{"formula": "SnSe", "case": "two-dimensional crystal, +2% biaxial strain in its plane", "xc": "PET-OMat-S (machine-learned potential)", "strain energy [meV per atom]": 5.270, "mean in-plane 2D stress (positive = tensile) [N/m]": 0.827}
{"formula": "LiW6Se8", "sg": "R-3", "xc": "PET-OMAD-S (machine-learned potential)", "G_Hill [GPa]": 25.48, "Hill-averaged Young's modulus [GPa]": 66.25, "C11 [GPa]": 78.72, "C12 [GPa]": 25.12, "C13 [GPa]": 47.21, "C33 [GPa]": 132.4}
{"formula": "ordered W0.5Mo0.5SSe", "sg": "Pm", "case": "+1.5% biaxial strain in the (001) plane", "xc": "PBE0@PBE", "computed bandgap energy [eV]": 1.77, "experiment": "W0.5Mo0.5SSe (alloy, P63/mmc): optical gap = 1.74 eV (nanostructure, UV-Vis absorbance)"}
{"formula": "karrooite (MgTi2O5)", "xc": "AM05", "formation energy per atom [eV/atom]": -3.15, "experiment": "formation enthalpy = -2509 kJ/mol (298 K, NIST-JANAF thermochemical tables)"}
{"formula": "orthorhombic SiS2", "case": "+0.8% biaxial strain in the (001) plane", "xc": "PBE+D3(BJ)", "total (electronic + ionic) dielectric constant": 5.4}
{"formula": "hexagonal CdTe", "xc": "DFT-r2SCAN", "average volume per atom [Å³/atom]": 35.4, "experiment": "CdTe (F-43m): volume = 34.01 Å³/atom (diffraction)"}
{"formula": "CuTe", "sg": "P63/mmc", "xc": "r2SCAN+D3(BJ)", "average volume per atom [Å³/atom]": 20.0, "experiment": "CuTe (Pmmn): volume = 21.37 Å³/atom (diffraction)"}
{"formula": "ordered Hf0.75Zr0.25O2", "sg": "P-4m2", "case": "-1.2% biaxial strain in the (001) plane", "xc": "GW (G₀W₀@PBE)", "computed bandgap energy [eV]": 6.11}
{"formula": "rutile GeO2", "sg": "P42/mnm", "case": "started as rutile", "xc": "DFT-PBEsol", "a [Å]": 4.426, "c [Å]": 2.887, "D_calc [g/cc]": 6.144, "average nearest-neighbor distance ⟨dNN⟩ [Å]": 1.885, "shortest interatomic distance involving Ge [Å]": 1.885, "experiment": "a = 4.395, c = 2.86 Å (X-ray diffraction), density = 6.24 g/cm³ (tetragonal)"}
{"formula": "ordered In0.5GaAl0.5O3", "sg": "R3", "xc": "DFT (LDA)", "lowest zone-centre optic mode frequency (negative when imaginary) [cm-1]": 156.9, "average ε∞": 4.149, "directionally averaged long-wavelength refractive index": 2.037, "birefringence Δn (ne − no)": -0.029}
{"formula": "BiSeBr", "sg": "Pnma", "case": "on the lattice of BiSeI", "xc": "DFT-r2SCAN", "computed minimum direct energy gap [eV]": 1.932, "experiment": "BiSeBr (Pnma): smallest direct gap = 1.54 eV (film, room-temperature photoluminescence peak)"}
{"formula": "TiNbO4", "sg": "I-4m2", "case": "+0.8% uniaxial strain along [110]", "xc": "DFT-r2SCAN", "average DOS within approximately ±0.2 eV of the Fermi level [states/eV per atom]": 0.421, "spin polarization ratio near the Fermi energy [%]": 78.16, "highest spin moment of any atom [Bohr magnetons]": 0.506, "strain energy [meV per atom]": 0.288, "longitudinal stress in uniaxial tension (+) or compression (−) [GPa]": 0.988}